DFT results

Calculations on Ba2BiNbO6 (R-3) with r²SCAN, of the electrons alone, at long wavelengths yield a RI of 2.340 and a birefringence δ of 0.019.
With r2SCAN, we obtain for aeschynite-type calcium metatantalate (remark: without LO-TO splitting) a highest optical phonon frequency at Γ of 906 cm⁻¹.
With derived from G0W0 from r²SCAN (with r²SCAN's spin-orbit coupling added), we obtain for RbGa3 (I-4m2) a theoretical absolute offset from 0.95 eV of the G₀W₀ energy gap Eg including spin-orbit interaction of 0.41 eV.
With r²SCAN, on the structure from HSE06, we obtain for NaLuTi2O6 (R3) a high-frequency dielectric constant calculated with r2SCAN of 4.49.
Calculations on RbIn4P2 (I4/mmm) with PBEsol yield a mean atomic volume of 30.9 Å³ per atom.
Calculations on (HF)3(NF3) (P1) with r²SCAN+D3 yield a theoretical energy band gap of 7.70 eV.
With anisotropic Eliashberg theory in PBEsol, we obtain for LaY (I4_1/amd) an anisotropic Eliashberg Tc of 9.7 K. When LaY (phase not stated) is measured, the superconducting temperature is 1.7 K.
Calculations on Mn5Si3-type Zr5Si3 (P63/mcm) with r2SCAN yield a mean atomic volume of 19.3 Å³ per atom. In the lab, it shows a volume of 18.71 Å³/atom (diffraction).
With r²SCAN+rVV10, averaged at 300 K, we obtain for ε-gallium selenide an average hole effective mass of 0.38 m_0. As measured, GaSe (P-6m2) has a hole mass of 1.1 m_e (epsilon (AB stacking), in the basal plane, 85 K, ARPES).
With r²SCAN+rVV10, we obtain for CaSiI4 (P2_1/m) an enthalpy of formation of -0.94 eV atom⁻¹.
With PBEsol with the coupling to phonons, we obtain for fluorite-type PtGa2 a Sommerfeld constant γ of 4.40 mJ/(mol K²).
Calculations on ZrHS (P-6m2) with linear response in PBEsol yield an electron-phonon coupling constant of 2.15.
With r2SCAN, we obtain for Sc3BSb (Pm-3m) a mean atomic volume of 19.8 Å³ per atom.
With r²SCAN+rVV10, we obtain for BaPtBi (P63/mmc) a photon-energy span of the optically clear window above the lowest-lying plasmon mode of 0.00 eV, a width of the photon-energy range with indefinite permittivity of 0.41 eV, a C* value in CIELAB colour space of 21, a lightness index L* of 72, a CIELAB red–green component of -8 and a colour coordinate b* of 20.
With r2SCAN, we obtain for lithium strontium orthosilicate (Li2SrSiO4) (P3_121) an electronic contribution to the dielectric constant from r2SCAN of 2.83.
With DD-r²SCANH with spin-orbit coupling, we obtain for PbCuScS3 (Cmcm) a theoretical energy band gap of 1.68 eV.
Calculations on Th3V2N6 (I4/mmm) with r2SCAN yield a maximum on-site magnetic moment of 0.67 μ_B, a magnetization of 0.00 T, a spin polarization ratio at the Fermi energy (absolute value) of 0.0 % and a lowest energy among non-FM spin configurations, referenced to FM of -17.7 meV per magnetic atom.
With PBEsol, we obtain for NaPdH2 (P4/mmm) a D_calc of 5.10 g/cm^3 and a total DOS at the Fermi energy of 0.13 per eV per atom.
Calculations on HgTaS2 (P-6m2) with HSE06 yield a net magnetic moment μ of 0.16 μ_B/atom.
With r2SCAN, we obtain for BaNiSn3 (I4mm) a volume-normalized absorption cross-section of a small spherical particle in water, averaged over λ = 700–1350 nm of 5.0 μm² per μm³ and a volume-normalized absorption cross-section of a small spherical particle in water, averaged over λ = 400–700 nm of 15.6 μm² per μm³.
Calculations on thallium(I) orthovanadate (Tl3VO4) (P6_3) with r2SCAN yield an electron DOS mass of 2.92 m_0, a minimum directional electron effective mass of 0.75 m_0, an electron effective mass in the heaviest direction of 1.07 m_0, an interband spacing to the next-higher band at the electron band edge of 0.31 eV, a hole density-of-states effective mass of 5.14 m_0 and a minimum eigenvalue of the hole effective-mass tensor of 0.77 m_0.
With r²SCAN+rVV10, we obtain for Cs2CrSnCl6 (P4/mmm) (remark: the magnetic order is undecided) a maximum on-site magnetic moment of 3.48 μ_B, a magnetization of 0.00 T, a spin polarization ratio at the Fermi energy (absolute value) of 0.0 % and a lowest energy among non-FM spin configurations, referenced to FM of -3.1 meV per magnetic atom.
Calculations on BeSc2S4 (Fd-3m) (temperature: 300, grain: 50) with r2SCAN yield a r2SCAN BTE 4ph share of heat-carrying phonon scattering at room temperature of 5 %, a thermal-conductivity-weighted median phonon mean free path at room temperature from r2SCAN BTE calculations of 50.0 nm and a ratio of polycrystalline to single-crystal lattice thermal conductivity for 50 nm grains at room temperature in r2SCAN of 48 %.
Calculations on senarmontite (antimony trioxide) with HSE06 yield a theoretical energy band gap of 4.34 eV. Experiment gives Sb2O3 (Fd-3m) a band gap of 4.2 eV (senarmontite).
With r²SCAN+rVV10, we obtain for Hg2SiSe4 (I-4) a D_calc of 6.84 g/cm^3 and a cohesive energy (E_coh) of 2.81 eV atom⁻¹.
Calculations on rubidium tin bromide (RbSnBr3) (R3c) with r²SCAN+rVV10 yield a mean atomic volume of 36.8 Å³ per atom.
With r2SCAN, we obtain for LuZrZn2 (Fm-3m) a D_calc of 8.47 g/cm^3, an energy above the convex hull of competing phases of 57 meV per atom, a cohesive energy (E_coh) of 3.53 eV atom⁻¹ and a total DOS at the Fermi energy of 0.74 per eV per atom.
Calculations on ZrNb5Ga2 (P-4m2) with r2SCAN yield a D_calc of 8.14 g/cm^3, an energy above the convex hull of competing phases of 111 meV per atom, a cohesive energy (E_coh) of 5.66 eV atom⁻¹ and a total DOS at the Fermi energy of 1.17 per eV per atom.
Calculations on K2ZnMo2O8·2H2O (P-1) with r²SCAN+rVV10 yield a net magnetic moment μ of 0.00 μ_B/atom.
With r2SCAN, we obtain for Au2HfIn (Fm-3m) an enthalpy of formation of -0.44 eV atom⁻¹.
With r²SCAN with independent particles and HSE06's gap, at 589 nm, we obtain for zinc-blende GaP (F-43m) (gap: HSE06, wavelength: 589, thickness: 500) a refractive index n at 589 nm (below the direct band gap) of 3.24 and a double refraction at 589 nm (if that is longer than the direct-gap wavelength) of 0.000.
Calculations on PtGeTe (Pca2_1) with HSE06 yield a theoretical minimum direct energy gap of 0.82 eV.